Computed values

[GGA-PBE] TiNbO₄ (Cmmm, No. 65): N(EF) = 0.670 states/eV per atom
[SevenNet-l3i5 (machine-learned potential)] Cu2SnO4 (Fd-3m): elastic stiffness constant C11 = 147.8 GPa, elastic stiffness constant C12 = 173.0 GPa, elastic stiffness constant C44 = 52.72 GPa
[r²SCAN] Sn₂GeSi₅ (Cmm2, No. 35): directionally averaged hole effective mass (harmonic mean) = 0.149 m_0
[GGA-PBE] BaTe₂ (I4/mcm, No. 140), -1% biaxial strain in the (001) plane (remark: doubtful: the gap is so narrow that the bands may be inverted): me* = 0.35 m_0
[GGA-PBEsol] umangite (Cu₃Se₂), +2.25% biaxial strain in the (001) plane: volume per atom = 17.1 Å³ per atom; vs experimental value: unstrained Cu3Se2 (P-421m): volume 17.54 Å³/atom (diffraction)
[r²SCAN] HfMn6Ga6 (P6/mmm), on the lattice of HfMn6Sn6: electronic DOS in a window of about ±0.4 eV centered on the Fermi energy = 0.594 states/eV per atom, spin polarization around the Fermi energy = -29.00 %, highest spin magnetic moment among all atomic sites = 3.627 Bohr magnetons
[GGA-PBEsol] Sb₃N₅ (Cmcm, No. 63), +1.2% uniaxial strain along [001]: strain-induced change in total energy = 1.502 meV/atom, uniaxial stress (+ tensile, − compressive) = 2.971 GPa
[HSE] hexagonal-diamond Ge: theoretical band gap = 0.39 eV
[HSE06@PBE] GaAl₃O₆ (R-3, No. 148): theoretical band gap = 6.52 eV; vs experimental value: GaAl3O6 (alloy, R-3c): band gap 7.88 eV (film, XPS energy-loss onset)
[GGA-PBE] rosiaite-type SrSb₂O₆: lowest optical-branch frequency at the BZ center (negative for an imaginary mode) = 117.4 cm-1, direction-averaged optical dielectric constant = 3.459
[PET-OMAD-S (machine-learned potential)] MgTl₂C₂ (P-3m1, No. 164): lowest optical-branch frequency at the BZ center (negative for an imaginary mode) = 43.92 cm-1
[CHGNet 0.3.0 (machine-learned potential)] Cr₂O₃S₃ (Cmmm, No. 65) (remark: without LO-TO splitting): highest phonon wavenumber at q = 0 (without LO–TO splitting) = 473 cm-1